## monoclinic RhSi (#14)
PBEsol results
lattice parameter a: 4.573 Å
length of lattice vector b: 4.571 Å
c lattice constant: 5.533 Å
β angle: 116.11 deg
expt.: a = 4.589, b = 4.573, c = 5.524 Å (powder, on the paper's own axes)

## tetragonal Cl4OW (#79)
HSE06+D3 results
remark: D3 may have made this false
calculated minimum vertical gap between the valence and conduction bands: 3.08 eV

## rock-salt EuSe (#225)
PBEsol, at 300 K with vibrations, on the crystal relaxed again in that results
V/N: 27 A^3/atom
expt.: volume = 29.66 Å³/atom (diffraction)

## KBH4 (P42/nmc)
r²SCAN results
lattice parameter a: 4.676 Å
c lattice constant: 6.555 Å
expt.: a = 4.684, c = 6.571 Å (diffraction)

## half-Heusler LiPZn, with r2SCAN cell and atomic positions
HSE06 results
calculated minimum vertical gap between the valence and conduction bands: 2.59 eV

## CdSb-type SbZn
HSE06 results
characteristic Debye temperature Θ: 263 K
expt.: Debye temperature = 225 K (orthorhombic, 80 K)

## cubic CeOs4P12 (#204)
HSE06 results
ΔH_f: -0.8 eV per atom

## trigonal Br2Mg (#164)
BEEF-vdW results
ΔH_f: -1.5 eV per atom
expt.: formation enthalpy = -123.9 kcal/mol (298 K)